Simulation summary

FeMg2TaO6 [Fm-3m] / LDA / net magnetic moment μ 0.1 Bohr magnetons per atom
CaMgZn4As4 [P2/m] / PET-MAD-S 1.6+D3(BJ) (machine-learned potential) / volume per atom 20 Å³/atom
Eu3In2O5F2 [I4/mmm] / SevenNet-l3i5 (machine-learned potential) / lowest Γ-point phonon frequency excluding acoustic modes (imaginary reported as negative) -109.2 cm-1
Fe9Co3O16 [P-4m2] / PBE+U / volume per atom 11 Å³/atom
TiPtSi [Pnma], (001) biaxial strain, ε = +1% / PBEsol / cell parameter a 6.365 angstrom / length of lattice vector b 3.818 angstrom / cell parameter along the c axis 7.274 angstrom / ρ_calc 10.19 g/cm3 / mean nearest-neighbour distance 2.463 angstrom / minimum first-shell distance around Ti 2.625 angstrom [experimental value: TiPtSi (Pnma): a = 6.336, b = 3.802, c = 7.337 Å (powder XRD, on the paper's own axes)]
InGaN2 [I-42d], in the unit cell of InAlN2 / LDA / theoretical band gap 0.7 eV [experimental value: In0.5Ga0.5N (alloy, wurtzite, P63mc): band gap = 1.75 eV (film, 295 K, optical absorption)]
CsAgF3 perovskite [I4/mcm], +1.5% biaxial strain in the (001) plane / PBEsol / D(E) averaged from about 0.2 eV below to about 0.2 eV above E_F 0.216 states/eV per atom
InAlO2 [P4/mmm] / r2SCAN+D4 / D(E) averaged from about 0.2 eV below to about 0.2 eV above E_F 0.194 states/eV per atom / mean Fermi speed 3.516 10⁵ m/s
Fe6PtNi [P4/mmm] / SCAN / net magnetic moment μ 2.3 Bohr magnetons per atom
rutile-type calcium dibromide, -1% axial strain in the [110] direction / PBEsol / electron effective mass 0.75 m0
rock-salt zirconium(III) nitride [Fm-3m], (001) biaxial strain, ε = -1.5% / PBEsol (remark: without LO-TO splitting) / highest optical phonon frequency at Γ 544 cm-1
HfVCN [R3m] / PET-OMat-S (machine-learned potential) / Voigt–Reuss–Hill shear modulus 146.5 GPa / VRH Young's modulus 366.9 GPa / single-crystal elastic constant C11 446.4 GPa / single-crystal elastic constant C12 152.1 GPa / single-crystal elastic constant C13 147.3 GPa / single-crystal elastic constant C33 438.1 GPa
ZnTlGaO4 [R3m], under 3 GPa / SCAN / electron effective mass 0.17 m0
titanium orthosilicate [P2], (001) biaxial strain, ε = +3.6% / revTPSS (remark: doubtful) / hole conductivity effective mass (directional harmonic mean) 1.964 m0
AgMgAuSn [F-43m], under 4.5 GPa / rev-vdW-DF2 / volume per atom 19 Å³/atom
Ga3NO3 [P6_3/m], (0001) biaxial strain, ε = +1% / GFN1-xTB (tight binding) / strain energy E_s 1.654 meV/atom / mean in-plane stress (negative in compression) 1.848 GPa
VMo3C2 [Pc], +2% biaxial strain in (001), no Poisson relaxation / LDA / D(E) averaged from about 0.4 eV below to about 0.4 eV above E_F 0.605 states/eV per atom
Sr2FeCuO6 [Fm-3m], -1.2% uniaxial strain along [111] / PBEsol / cell parameter a 7.600 angstrom / ρ_calc 5.912 g/cm3 / mean nearest-neighbour distance 2.026 angstrom / minimum first-shell distance around Sr 2.669 angstrom / distance from strontium to the furthest atom in its first coordination sphere 2.701 angstrom
TiPt2S2Se4, nanosheet, -2% uniaxial strain along the shortest lattice vector / r²SCAN / lateral strain ε_lat (in-plane) 0.501 %
K4ZnP2 [R-3m], +1% biaxial strain in (0001), no Poisson relaxation / PBEsol / mean nearest-neighbour distance 2.818 angstrom / minimum first-shell distance around K 3.209 angstrom / distance from potassium to the furthest atom in its first coordination sphere 3.912 angstrom
wurtzite lithium fluoride, under 6 GPa / LDA (remark: doubtful: it includes the strain energy of another functional's geometry) / enthalpy relative to the rock-salt phase 77.69 meV/atom
AuGaPAs [Pm] / PBE / ΔH_f -0.1 eV per atom
cuprite-type Ag2O [Pn-3m] / PBE / K_0 69 GPa
H2NiO2 [P-3m1], input structure in space group C2/m / r2SCAN+rVV10 / ρ_calc 4.140 g/cm3 / mean nearest-neighbour distance 1.187 angstrom / cell parameter a 3.114 angstrom / cell parameter along the c axis 4.429 angstrom / shortest Ni–X distance (X any atom) 2.061 angstrom [experimental value: density = 3.946 g/cm³ (β), a = 3.126, c = 4.605 Å (X-ray powder diffraction)]
titanium monoarsenide [P6_3/mmc], +2% biaxial strain in (0001), no Poisson relaxation / PBEsol / D(E) averaged from about 0.2 eV below to about 0.2 eV above E_F 0.502 states/eV per atom
CaMgPBr [R3m] / PBE0@PBE / theoretical band gap 3.5 eV
HfWTi2O8 [Cm] / LDA / D(E) averaged from about 0.4 eV below to about 0.4 eV above E_F 0.326 states/eV per atom
Na5InSe2S2 [P2_1], -0.5% axial strain in the [001] direction / PBEsol / electron effective mass 0.23 m0
NbSn2S6 [P-3m1], at 3 GPa / r2SCAN+rVV10 / D(E) averaged from about 0.2 eV below to about 0.2 eV above E_F 0.246 states/eV per atom
AsSbSe3 [R3m] / PET-OMAD-S+D3(BJ) (machine-learned potential) / single-crystal elastic constant C44 35.56 GPa / Poisson's ratio (Voigt–Reuss–Hill average) 0.269
zinc-blende aluminum monophosphide [F-43m] / LDA / mean high-frequency relative permittivity 8.406 / mean long-wavelength refractive index 2.899 / n_e − n_o 0.000 [experimental value: electronic permittivity = 7.5 (zinc-blende), refractive index = 3 (zincblende, 300 K)]
Be2ZnCdO4 [Pm], -1.5% axial strain in the [100] direction / PBEsol / volume per atom 10 Å³/atom